Simulation summary

Q: What does DFT (LDA) give for the (111) surface of Cs2TeCl6 in Fm-3m (11.6 Å film)?
A: The conduction band minimum below the vacuum level is 3.84 eV.

Q: What does DFT-PBEsol give for the (001) surface of theta-Al2O3 in C2/m (21.9 Å film)?
A: The mean nearest-neighbour (NN) spacing is 1.780 Å, the film thickness (nucleus to nucleus) is 20.84 Å and the shortest interatomic distance d_min is 1.709 Å.

Task: estimate the DFT (LDA) result for the (010) surface of In3PSb2 in Imm2 (6.7 Å film).
Answer: ionization potential (IP) 4.93 eV

Task: estimate the PET-OMat-S (machine-learned potential) result for the Li-Mg-Sn compound LiMg2Sn in Cm.
Answer: lowest q = 0 optical phonon frequency ν_opt (minus sign if imaginary) 84.64 cm-1

Q: What does HSE06@PBE give for the (100) surface of RbAuI3 (rubidium gold iodide) in C2/m (17.6 Å film)?
A: The calculated lowest direct band-gap energy E_dir is 1.245 eV.

Task: estimate the rev-vdW-DF2 result for PtTe (platinum telluride) in R-3m.
Answer: mean density of states in a window of roughly ±0.2 eV centred on E_F 0.487 states/eV per atom and ⟨v_F⟩ 7.838 10⁵ m/s

Task: estimate the DFT-PBEsol result for the (001) surface of S-phase MgCuAl2 (14.1 Å film).
Answer: mean nearest-neighbour (NN) spacing 2.527 Å, film thickness (nucleus to nucleus) 13.33 Å and shortest interatomic distance d_min 2.470 Å

Task: estimate the SCAN result for Al substituting for Ge (site 1 of 2) in HfTiGe2O8 in I-4m2 (1 in 4).
Answer: calculated largest eigenvalue gap in the neighborhood of the Fermi level 3.074 eV and calculated gap between the highest occupied and lowest unoccupied levels 0.000 eV

Q: What does PBE+D3(BJ) give for MoSTe in P-3m1?
A: The length of lattice vector a is 3.315 Å, the c-axis lattice parameter is 12.91 Å, the mass density is 6.911 g/cm3, the mean nearest-neighbour (NN) spacing is 2.513 Å and the average layer-to-layer distance is 6.455 Å.

Q: What does DFT-PBEsol give for a Ge_Si center (next to 4 Pt, 3 Ti and 2 Zr) in ordered Zr0.5Ti0.5PtSi in Pmn21 (1 in 8)?
A: The calculated gap between the highest occupied and lowest unoccupied levels is 0.000 eV.

Q: What does WC give for L10 CuNi in P4/mmm (remark: doubtful)?
A: The ρλ along the c-axis is 9.101 10⁻¹⁶ Ω m².

Q: What does DFT-PBEsol give for TiP in P63/mmc?
A: The formation energy per atom is -1.28 eV/atom.
Measurements on TiP (P63/mmc) find a formation enthalpy of -283 kJ/mol (hexagonal, 298 K).

Task: estimate the rSCAN result for CsKTeCl6 in F-43m.
Answer: hole effective mass (harmonic mean over directions) 2.400 m₀

Q: What does DFT-r2SCAN give for HfSiO4 in I41md?
A: The formation energy per atom is -3.23 eV/atom.
In experiments on HfSiO4 (I41/amd), the formation enthalpy is -2050 kJ/mol (powder, 298 K, drop solution calorimetry).

Q: What does DFT-PBEsol give for tetragonal SrWO4?
A: The length of lattice vector a is 5.406 Å and the c-axis lattice parameter is 11.84 Å.
In the lab, SrWO4 (I41/a) shows a = 5.417, c = 11.951 Å (powder, diffraction).

Q: What does MACE-MPA-0 (machine-learned potential) give for a neutral V_Ca center in CaAl2CGe in P3m1 (30-atom cell, from the pure elements) (remark: doubtful: it relaxed to a cell whose proportions differ from the given one's by over 8%)?
A: The ΔE_f is 1.84 eV.

Task: estimate the DFT-PBEsol result for a nanosheet of BiSbIBr5 (remark: doubtful).
Answer: conduction band minimum below the vacuum level 4.22 eV

Task: estimate the EAM (force field) result for the Fe-Ni compound Fe2Ni3 in R-3m.
Answer: Hill shear modulus 92.91 GPa, aggregate Young's modulus Y (VRH) 245.8 GPa, ν_VRH 0.323, isotropic aggregate V_P 6.291 km/s, speed of sound (shear waves, polycrystal) 3.218 km/s and Debye temperature from elastic constants 487.8 K

Q: What does DFT-PBE give for a Mn_Mo center in Mo in Im-3m (1 in 32)?
A: The mean density of states in a window of roughly ±0.4 eV centred on E_F is 0.683 states/eV per atom, the spin polarisation of the electronic states near the Fermi level is 7.93 %, the net μ_spin per cell is 2.644 μ_B and the largest on-site spin moment is 2.600 μ_B.

Q: What does RPBE give for a Pt_Ni center (next to 5 Co, 2 Ge, 3 Ni and 3 Si) in ordered CoNiSi0.5Ge0.5 in Pm (25% Pt)?
A: The mean density of states in a window of roughly ±0.4 eV centred on E_F is 0.706 states/eV per atom, the spin polarisation of the electronic states near the Fermi level is -27.65 %, the net μ_spin per cell is 2.006 μ_B and the largest on-site spin moment is 0.641 μ_B.

Task: estimate the DFT-PBEsol result for ordered Cd0.75Zn0.25S in Amm2.
Answer: formation energy per atom -0.65 eV/atom

Task: estimate the DFT-PBE result for the (010) surface of BaAg2TiSe4 (barium silver titanium selenide) in I222 (7.5 Å film).
Answer: ionization potential (IP) 5.64 eV

Task: estimate the MACE-MPA-0 (machine-learned potential) result for the (11-20) surface of ordered CdSe0.5Te0.5 in P3m1 (11.0 Å film).
Answer: E_surf 0.16 J/m²

Task: estimate the TPSS result for ordered Ta1.5Nb1.5C2N in Pm (remark: doubtful: it includes the strain energy of another functional's geometry).
Answer: enthalpy of mixing ΔH_mix from the Pm end members TaNbN2 and TaNbC2 -10.89 meV per atom